First-principles data

crystal, space group, system, experimental value, theory, remark, result
NaGeRuO₅(001) surface, C2/c, -, -, r2SCAN, may be polar, surface energy γ 1.24 J/m^2
CuMn₂, Fmmm, -, -, r2SCAN, -, magnetization M 0.00 Bohr magnetons per atom
LiFeO₄, P4₂/n, -, -, r2SCAN+U, -, maximum local magnetic moment 3.63 μ_B; net magnetization 0.00 T; energy by which FM order is favored over the best competing order -94 meV per magnetic atom
tetragonal spinel Cu₂GeO₄, -, -, -, r2SCAN+U, -, energy lowering from the most stable collinear to a spiral spin structure 0.0 meV per magnetic atom; spin-spiral rotation angle per unit length 0 ° per nm; angle away from parallel or antiparallel alignment for the spiral's nearest rotating spins 0.00 deg
PdMn₄(121) surface, I4/m, -, -, r2SCAN, -, surface energy γ 1.67 J/m^2
manganese orthotellurate, R3, -, -, r2SCAN+U, the magnetic order is undecided, magnetization M 0.50 Bohr magnetons per atom
Re₄La₂BaO₁₂, Pm, -, -, HSE06, -, calculated E_g 2.34 eV
PtFeSi, Pnma, -, -, r2SCAN, -, compression modulus 162 GPa
HfTi2, P6/mmm, (30-31) surface, -, r2SCAN, -, surface energy γ 2.16 J/m^2
Nb₂Ba₂O₅, I4/mmm, -, -, r2SCAN, -, atomic volume 15.2 Å^3/atom
MoSrN₂, Pna2₁, -, -, r2SCAN, -, atomic volume 17.0 Å^3/atom
HfCoYN₃, Cm, -, -, r2SCAN, -, calculated E_g 0.76 eV
V₂HfCr₄Sc₂Ba₄As₂O₈, P4/mmm, -, -, r2SCAN, -, formation energy from the elements -2.29 eV/atom
NiSnSb2, Immm, -, -, r2SCAN, -, compression modulus 79 GPa
In2SbSe5, P3m1, -, -, r2SCAN+rVV10, -, atomic volume 27.0 Å^3/atom
NiBaC, P2₁/m, -, -, r2SCAN, -, density 4.77 g/cm³; energy relative to competing phases 106 meV per atom; cohesive energy 4.78 eV/atom; density of states at the Fermi level 0.47 per eV per atom
MnGeS₃, P6₃/mmc, -, -, r2SCAN+rVV10, -, formation energy from the elements -0.50 eV/atom
SnBi₂Te₅, C2, -, -, r2SCAN+rVV10, -, atomic volume 33.9 Å^3/atom
Zr5W9B9, Cmcm, no spin, -, r2SCAN, -, density 12.54 g/cm³; cohesive energy 7.35 eV/atom; density of states at the Fermi level 0.218 per eV per atom
rhombohedral cuprous ferrite, -, -, volume 11.41 Å³/atom (diffraction), r2SCAN+U, -, atomic volume 11.5 Å^3/atom
AuPtLaCaAs₂, Pmma, -, -, r2SCAN, -, shear modulus μ 37 GPa; modulus of elasticity 98 GPa
BeCu₂GeSe₄, I-4, -, -, HSE06, -, calculated minimum direct band gap 1.49 eV
Ru3Si, Pmma, -, -, r2SCAN, -, magnetization M 0.00 Bohr magnetons per atom
NiMnLiGe(331) surface, F-43m, -, -, r2SCAN, -, surface energy γ 1.29 J/m^2